PBEsol run on GeSc2Te4 (R-3m) finished: density ρ = 5.532 g/cm³, mean NN distance = 2.797 Å, cell length a = 3.861 Å, cell length c = 46.94 Å, average nearest-neighbor distance at the 6-coordinate Sc site = 3.232 Å
r2SCAN run on ScNbO4 (scandium niobium oxide) (P21) finished: calculated electronic band gap = 3.1 eV; vs experiment: ScNbO4 (monoclinic wolframite-type, P2/c): band gap 4.8 eV (powder, UV-vis diffuse reflectance)
PBE+D3(BJ) run on α-PbO finished: V/N = 20 Å^3/atom; vs experiment: volume 19.88 Å³/atom (300 K, diffraction)
PBE+D3 run on SnO (tin oxide), sheet finished: E_vac − E_CBM = 2.8 eV
PBE run on RuRhAl2 intermetallic (P4/mmm), +1% uniaxial strain along [110] finished: minimum optical phonon frequency ω_min at the Γ point (imaginary modes negative) = 131.8 1/cm
PBE+U run on ScInCrO5 (scandium indium chromium oxide) (Cmc21) finished: V/N = 13 Å^3/atom
WC run on PtSi (platinum silicide) (P4/nmm) finished: D(E) averaged from about 0.2 eV below to about 0.2 eV above E_F = 0.128 states/eV per atom
PBE+D3(BJ) run on Si6C5Ge (P31m) finished: V/N = 12 Å^3/atom
r2SCAN run on MnFeNi2 intermetallic (I-4m2) finished: calculated electronic band gap = 0.0 eV
TPSS run on GeSSe, sheet (remark: doubtful: the gap is so narrow that the bands may be crossed or inverted) finished: calculated smallest direct gap = 0.240 eV
PBE+D3(BJ) run on InGa3TeSe3 (P3m1), -1.5% biaxial strain in the (0001) plane finished: cell length a = 3.854 Å, cell length c = 16.47 Å, density ρ = 5.397 g/cm³, mean NN distance = 2.533 Å, shortest center-to-vertex distance in the Te coordination polyhedron = 2.620 Å, maximum distance from Te to its first-shell neighbors = 2.620 Å
PBEsol run on ordered In0.6Ga0.4Sb (R3m) (remark: doubtful) finished: D(E) averaged from about 0.2 eV below to about 0.2 eV above E_F = 0.032 states/eV per atom
PBE+U run on Sr3MgCoO6 (strontium magnesium cobalt oxide) (R-3c), spins alternating (0001) planes finished: maximum local spin moment = 3.307 Bohr magnetons
PET-OMAD-S (machine-learned potential) run on GaAl6BSb8 (P-42m) finished: minimum optical phonon frequency ω_min at the Γ point (imaginary modes negative) = 52.02 1/cm
PET-MAD-S 1.6 (machine-learned potential) run on zinc-blende ScN (F-43m) finished: speed of sound (longitudinal, polycrystalline) = 7.640 km/s, polycrystalline shear wave velocity = 3.718 km/s, Debye temperature from elastic constants = 511.0 K; vs experiment: ScN (Fm-3m): Debye temperature 721 K
PBE run on SnC (tin carbide) (R3m), -1.5% biaxial strain in the (0001) plane finished: hole eff. mass (directional harmonic avg.) = 0.210 mₑ, total energy per atom referenced to zero strain = 7.323 meV/atom, mean in-plane stress σ_∥ (positive = tensile) = -4.897 GPa